Crystal & Space group & System & Theory & Remark & Volume [Å³/atom] & experiment \\
\hline
monoclinic Bi$_2$Ir & P2$_1$/c & - & r²SCAN & - & 25.1 & - \\
La2FeAlO6 & Fm-3m & - & PBE+U & - & 11.6 & - \\
zinc-blende BP & F-43m & - & GGA-PBE & - & 11.7 & volume 11.68 Å³/atom (diffraction) \\
TiNbCo$_4$ & F-43m, cubic & - & r²SCAN & doubtful & 12.7 & - \\
GeSi$_{11}$ & P-4m2, tetragonal & +2.4% (001) biaxial strain & revPBE & - & 21.7 & - \\
CoAl4 & Ccce & - & PET-OMat-S (machine-learned potential) & - & 16.4 & - \\
cadmium(II) selenide & Fm-3m, cubic & - & PET-MAD-S 1.6 (machine-learned potential) & - & 22.9 & CdSe (P63mc): volume 28.05 Å³/atom (diffraction) \\
Pb3Hg3S2Se4 & P4mm & - & r²SCAN & - & 25.9 & - \\